Simulation summary

A15 Nb3Ge (Pm-3n) was studied in BEEF-vdW, where its formation energy equals -0.27 eV/atom.
strontium manganese arsenide (SrMn2As2) (P-3m1) was studied in RPBE (remark: in its own antiferromagnetic order), where its net magnetic moment equals 0.00 μB/atom.
Experimentally, LuFe2O4 (R-3m) has a band gap of 0.5 eV (optical spectroscopy). Within r2SCAN+U, lutetium iron oxide (LuFe2O4) (R-3m) is found to have a theoretical least direct gap of 1.29 eV.
Experimentally, Ba3Tb2P4S16 (Pbcn) has a = 19.113, b = 10.261, c = 12.616 Å (293 K, diffraction, on the paper's own axes). Ba3Tb2P4S16 (Pbcn) was studied in vdW-DF2, where its lattice constant a equals 19.736 Å, its lattice constant b equals 10.563 Å and its lattice constant c equals 13.012 Å.
In experiments on BaPd(IO3)4 (P1), the band gap is 1.97 eV (UV-vis diffuse reflectance). BaPd(IO3)4 (P1) was studied in GGA-PBE, where its theoretical band gap equals 1.91 eV.
As measured, Ni2HfSn (Fm-3m) has a Debye temperature of 280 K (calorimetric, low-temperature specific heat). Within GGA-PBEsol, full-Heusler Ni2HfSn is found to have a longitudinal speed of sound of 4.59 km/s, a transverse speed of sound of 2.15 km/s and a Debye temperature of 288 K.
Within rVV10, Ba4Ge3S9Cl2 (P63) is found to have a formation energy of -1.48 eV/atom.
Experimentally, Fe3Si (Fm-3m) has a Debye temperature of 477 K. Within optB86b-vdW, gupeiite (Fe3Si) is found to have a longitudinal speed of sound of 6.98 km/s, a transverse speed of sound of 3.70 km/s and a Debye temperature of 549 K.
In experiments on BAs (F-43m), the shear modulus is 128 GPa (zinc blende, single crystal, from measured elastic constants), the Young's modulus is 388 GPa (cubic, single crystal), the Poisson's ratio is 0.22 (cubic), the C11 is 285 GPa (zinc blende, single crystal, surface acoustic waves and picosecond ultrasonics) and the C12 is 79.5 GPa (zinc blende, single crystal, from C11 and literature bulk modulus). cubic BAs (F-43m) was studied in DFT-LDA, where its isotropic shear modulus equals 134 GPa, its isotropic Young's modulus equals 309 GPa, its isotropic Poisson's ratio equals 0.151, its elastic constant C11 equals 290 GPa, its elastic constant C12 equals 75.9 GPa and its elastic constant C13 equals 75.9 GPa.
lanthanum ruthenium phosphide (LaRu4P12) (Im-3) was studied in r2SCANh, where its isotropic shear modulus equals 115 GPa, its isotropic Young's modulus equals 285 GPa, its isotropic Poisson's ratio equals 0.238, its elastic constant C11 equals 326 GPa, its elastic constant C12 equals 109 GPa and its elastic constant C13 equals 109 GPa.
rhombohedral perovskite CsGeBr3 (at the r2SCAN+rVV10 geometry) was studied in G₀W₀@PBE, where its theoretical least direct gap equals 2.00 eV.
LiH (Fm-3m) was studied in r2SCAN0, where its theoretical least direct gap equals 5.08 eV.
In experiments on MoO3 (Pnma), the band gap is 2.9 eV (direct). Within r2SCAN0, alpha-MoO3 (at the r2SCAN+rVV10 geometry) is found to have a theoretical band gap of 4.28 eV.
intermetallic ZrAu2 (I4/mmm) was studied in revTPSS, where its formation energy equals -0.60 eV/atom.
Measurements on Cu2GeS3 (Cc) find a formation enthalpy of -214 kJ/mol (by electromotive force measurements). Within PBE+D3, monoclinic Cu2GeS3 is found to have a formation energy of -0.33 eV/atom.
As measured, ZnWO4 (P2/c) has a = 4.699, b = 5.729, c = 4.937 Å (single crystal, 293 K, single-crystal X-ray diffraction, on the paper's own axes). ZnWO4 (P2/c) was studied in r2SCAN+D4, where its lattice constant a equals 4.661 Å, its lattice constant b equals 5.705 Å, its lattice constant c equals 4.904 Å and its cell angle β equals 90.49 degrees.